## TiGaAl (space group No. 109), +2% strain applied along the [001] axis
GGA-PBEsol results
mean transverse normal strain: -0.405 %

## HgZn3S2Te2 (space group P3m1)
PBEsol+D3 results
remark: doubtful: the gap is so narrow that the bands may be inverted
electron effective mass: 0.07 m_0

## Sr2HfRuO6 (space group P4/mmm), -1.6% biaxial strain in the (100) plane
GGA-PBE results
avg. in-plane stress (+ = tension): -5.298 GPa

## CaZnO2 (space group No. 156), -1.5% biaxial strain parallel to (11-20)
LDA results
strain perpendicular to the (11-20) plane: 2.008 %

## AlBiFe2O6 (space group No. 146), +1.5% strain applied along the [0001] axis
GGA-PBE results
theoretical VBM–CBM gap: 0.54 eV

## C40 NbSi2 (space group P6422)
PET-OMat-S (machine-learned potential) results
bulk modulus: 171 GPa
experiment: bulk modulus = 191.5 GPa (single crystal, resonant ultrasound spectroscopy)

## Zr3TiN4 (space group No. 123), +1.5% biaxial strain parallel to (001)
LDA results
volume per atom: 11.3 Å³ per atom

## InNaS (space group Pma2)
GGA-PBEsol results
remark: doubtful: it includes the strain energy of another functional's geometry
enthalpy of formation: -0.66 eV per atom

## B2 HfCo (space group Pm-3m)
GGA-PBE results
remark: not the ground state
volume per atom: 15.9 Å³ per atom
experiment: volume = 15.84 Å³/atom (diffraction)

## AsVO4 (space group Cmcm)
HSE06 results
theoretical VBM–CBM gap: 2.97 eV

## hcp Cu (space group No. 194), +2% biaxial strain parallel to (11-20)
GGA-PBEsol results
remark: doubtful
avg. in-plane stress (+ = tension): 5.333 GPa

## PtCoOSe (space group No. 160), -3.6% biaxial strain parallel to (10-10)
GGA-PBE results
theoretical VBM–CBM gap: 0.00 eV

## Ta4Ti3C7 (space group No. 8), (001) biaxial strain, ε∥ = -3%, ε⊥ = 0
GGA-PBEsol results
near-Fermi-level density of states (DOS, window half-width ≈ 0.4 eV): 0.281 states/eV per atom
avg. in-plane stress (+ = tension): -26.39 GPa

## Pb3ZnV2O9 (space group P-3m1)
r²SCAN results
net spin moment: 0.00 Bohr magnetons per atom

## Ti2NbVO8 (space group No. 8), +2% biaxial strain parallel to (001)
GGA-PBEsol results
lattice constant a: 12.58 Å
lattice parameter b: 3.853 Å
unit cell dimension c: 6.488 Å
density: 4.069 g/cm3
average nearest-neighbor distance ⟨dNN⟩: 1.878 Å
minimum distance from Ti to its nearest neighbors: 1.842 Å

## Hf3ZrO8 (space group P-4m2)
BLYP results
electron effective mass: 0.98 m_0

## InScN2 (space group No. 156)
PET-OMat-S (machine-learned potential) results
lowest ω_opt(Γ) (< 0 if imaginary): 121.1 1/cm

## GeSi4C5 (space group No. 160)
GGA-PBE results
volume per atom: 10.8 Å³ per atom

## La2CrFeO6 (space group No. 225)
GGA-PBEsol results
remark: not the ground state; doubtful: it includes the strain energy of another functional's geometry
enthalpy of formation: -2.61 eV per atom

## FePt2Ni9 (space group No. 65), +4.5% biaxial strain parallel to (001)
GGA-PBE results
lattice constant a: 5.360 Å
lattice parameter b: 16.07 Å
unit cell dimension c: 3.398 Å
density: 11.06 g/cm3
average nearest-neighbor distance ⟨dNN⟩: 2.517 Å
minimum distance from Fe to its nearest neighbors: 2.473 Å

## SC16 CuBr
SevenNet-0 (machine-learned potential) results
enthalpy of formation: -0.28 eV per atom
experiment: CuBr (sphalerite, F-43m): formation enthalpy = -25.1 kcal/mol (298 K)

## BaTiO3 (space group No. 6), +1.5% biaxial strain parallel to (001)
GGA-PBEsol results
volume per atom: 13.0 Å³ per atom
experiment: unstrained BaTiO3 (R3m): volume = 12.84 Å³/atom (diffraction)

## BaNi2AsSb (space group No. 107), +3% strain applied along the [001] axis
GGA-PBEsol results
mean transverse normal strain: -0.891 %

## LaScB2O6 (space group R-3)
SCAN results
volume per atom: 11.7 Å³ per atom